Simulation summary

Compound; Symmetry; System; Method; Remark; Result; measured
Ge₃C; P4̄m2; -; GGA-PBE; -; average volume per atom 18 Å³ per atom; -
PdTeSe; P3m1; (112̄0) biaxial strain, ε = +2%; PBE+D3(BJ); -; "length of lattice vector a 3.951 Å; unit-cell edge length c 14.86 Å; density ρ 7.927 g/cm^3; mean NN distance 2.610 Å; d_min(Te–first shell) 2.652 Å; maximum first-shell Te–neighbour separation r_max 2.669 Å"; -
Sn₂Si₇C; P1; (001) biaxial strain, ε = +2.4%; SevenNet-l3i5 (machine-learned potential); doubtful: it relaxed to a cell whose proportions differ from the given one's by over 8%; "energy difference ΔE with respect to the unstrained lattice 7.563 meV/atom; average in-plane stress (σxx + σyy)/2 (tensile > 0) 2.433 GPa"; -
AgBiNCl; R3m; -; rev-vdW-DF2; -; effective mass of electrons 0.35 m_0; -
BaPbZr₂O₆; P4/mmm; (001) biaxial strain, ε = -1%; GGA-PBE; -; average volume per atom 15 Å³ per atom; -
Ba₃Al₂Si₂; Immm; -; GGA-PBE; -; electronic density of states near the Fermi level (within about 0.2 eV) 0.509 states/eV per atom; -
MnP-type platinum monosilicide; -; (010) biaxial strain, ε = -0.75%; r²SCAN; -; average volume per atom 15 Å³ per atom; unstrained PtSi (Pnma): volume = 14.79 Å³/atom (diffraction)
AlTiNbO6; P42nm; +1% uniaxial strain along [110]; GGA-PBEsol; -; mean lateral strain ε_lat -0.131 %; -